Computed values

crystal; space group; case; functional; remark; result; experiment
Bi2SSeTe; -; sheet; PBE+SOC; doubtful; EA 5.65 eV; -
HfZrO4; P4/mmm; at 8 GPa; mBJ; -; effective mass of electrons 1.12 mₑ; -
Pt1 Se2 Te2 Zr1; P2/m; -; PBE+D3(BJ); -; "a 6.077 Å; unit cell dimension b 3.796 Å; length of lattice vector c 6.716 Å; mass density 7.906 g cm⁻³; average nearest-neighbor distance ⟨d_NN⟩ 2.656 Å; ∠(a, c) of the conventional cell 108.5 °"; -
Al1 Ga2 P3; Cm; -; HSE06@PBE; -; calculated electronic band gap 2.21 eV; -
monoclinic ZrO2; P2_1/c; -; PBEsol; -; B_0 182 GPa; bulk modulus = 210 GPa (ZrO2 type, 7-coordinated)
Sc2V2CoCu; P4/mmm; -; PBE; -; net magnetic moment μ 0.13 μ_B/atom; -
Co1 Hf1 Pt2 Si4; Pm; -; LAK; -; average volume per atom 15.5 Å^3/atom; -
C1 Si3; R3m; -3% [0001] uniaxial strain; PBEsol; -; "mean density of states in a window of roughly ±0.2 eV centred on E_F 0.198 states/eV per atom; mean Fermi velocity ⟨v_F⟩ 7.081 10⁵ m/s"; -
SnHfNb2S8; P3m1; -; LDA; doubtful: it includes the strain energy of another functional's geometry; E_f -1.21 eV atom⁻¹; -
β-quartz SiO2; -; -1% [11-20] uniaxial strain; Vashishta (force field); -; average volume per atom 13.3 Å^3/atom; unstrained SiO2 (P6222): volume = 13.23 Å³/atom (diffraction)
Co3 Mn3 Pt2; P4mm; -2.4% [110] uniaxial strain; r2SCAN; not the ground state; "mean density of states in a window of roughly ±0.2 eV centred on E_F 0.540 states/eV per atom; spin polarization near E_F -34.15 %; largest single-site spin moment (m_max) 3.810 Bohr magnetons"; -
Al2 Ga1 Sb3; Imm2; +2% [010] uniaxial strain; PBE; -; calculated E_g (direct) 0.571 eV; -